Computed values

## RhLi7 intermetallic in Fm-3m
PBEsol results
lattice parameter a: 7.857 Å
theoretical density: 2.074 g/cc
mean nearest-neighbor separation: 2.778 Å

## Mg4HgSe2Te3 in R3m, uniaxial [11-20] strain of +1.6%
MACE-MPA-0+D3(BJ) (machine-learned potential) results
cell volume per atom: 30.8 Å³/atom

## MnGeO2 in Cmc2_1, (010) biaxial strain, ε = -2%
r2SCAN+rVV10 results
remark: doubtful
hole conductivity effective mass (directional harmonic mean): 2.002 mₑ

## Ag3K3SbAs in R3m, pressure: 6 GPa
r2SCAN results
calculated direct band gap: 1.012 eV

## C6H8O4 in P1
HSE06+D3 results
calculated VBM–CBM gap: 4.75 eV

## TaCr3Al2C2 (tantalum chromium aluminum carbide) in P3m1
SevenNet-l3i5 (machine-learned potential) results
Voigt–Reuss–Hill shear modulus: 66.61 GPa
VRH Young's modulus: 176.7 GPa
C11: 251.3 GPa
C12: 135.7 GPa
C13: 113.3 GPa
C33: 296.7 GPa

## Zn3PrBi2 intermetallic in P-3m1, constrained to the Li3PrBi2 lattice
PBEsol+SOC results
electronic DOS in a window of about ±0.2 eV centered on the Fermi energy: 1.410 states/eV per atom
highest spin moment of any atom: 1.998 μB
magnitude of the largest atomic orbital magnetic moment: 1.564 μB

## V6WFe intermetallic in Amm2
r2SCAN results
electronic DOS in a window of about ±0.2 eV centered on the Fermi energy: 1.066 states/eV per atom

## Al5InAs4Sb2 in P3m1
PBE0 results
calculated direct band gap: 1.040 eV

## TiNiPb intermetallic in Cmcm
PBEsol results
remark: doubtful: the average over energy may be far from the value at the Fermi level itself, and can even change the other way
electronic DOS in a window of about ±0.4 eV centered on the Fermi energy: 0.892 states/eV per atom

## TiNb3B4 (titanium niobium boride) in Pmm2
vdW-DF3-opt1 results
E_form: -0.83 eV per atom

## Ca2TeF2 in P-3m1, -1.5% biaxial strain in the (11-20) plane
vdW-DF2 results
remark: doubtful
hole conductivity effective mass (directional harmonic mean): 0.693 mₑ

## lacunar spinel GaNb4S8
TM results
cell volume per atom: 19.0 Å³/atom
expt.: volume = 19.14 Å³/atom (293 K, diffraction)

## SnSe (tin selenide) in I4/m, pressure: 1 GPa
HSE06 results
cell volume per atom: 32.1 Å³/atom
expt.: SnSe (Fm-3m) at ambient pressure: volume = 27.27 Å³/atom (diffraction)

## AlIn3As2Sb2 in P-4m2, uniaxial [100] strain of +2.4%
PBEsol results
cell volume per atom: 29.8 Å³/atom

## Rh2CoBi intermetallic in I4/mmm
r2SCAN results
νH: 0.344
longitudinal sound speed in the polycrystalline material: 4.400 km/s
polycrystalline transverse sound velocity: 2.146 km/s
Debye temperature from elastic constants: 287.7 K

## PdNb2Se6 (palladium niobium selenide) in C2/m, (100) biaxial strain, ε = -0.75%
r2SCAN+D3(BJ) results
lattice parameter a: 13.42 Å
b-axis lattice constant: 3.511 Å
lattice parameter c: 8.549 Å
theoretical density: 6.533 g/cc
mean nearest-neighbor separation: 2.544 Å
d_min(Nb–first shell): 2.575 Å

## Ba5Bi2O2 (barium bismuth oxide) in P4/mmm
MS-B86bl results
effective mass of electrons: 0.18 mₑ

## InCuSe in R-3m
r2SCAN results
cell volume per atom: 24.4 Å³/atom
expt.: InCuSe (F-43m): volume = 16.16 Å³/atom (diffraction)

## Mn7PdN2 in P4/mmm
MACE-MPA-0 (machine-learned potential) results
remark: not the ground state
cell volume per atom: 11.0 Å³/atom

## Nb4O5 (niobium oxide) in P4_2/nmc, (100) biaxial strain, ε = -1.2%
r2SCAN results
cell volume per atom: 11.7 Å³/atom
expt.: unstrained Nb4O5 (P42/nmc): volume = 11.83 Å³/atom (diffraction)

## Ga5P2AsSb2 in Imm2
r2SCAN+D3(BJ) results
cell volume per atom: 23.7 Å³/atom

## FeNi4In5 intermetallic in P4/mmm
TM results
electronic DOS in a window of about ±0.2 eV centered on the Fermi energy: 0.511 states/eV per atom
highest spin moment of any atom: 2.217 μB

## Ba7In3O2 (barium indium oxide) in Cmmm
r2SCAN results
lowest zone-center optical phonon frequency (negative if imaginary): 31.10 1/cm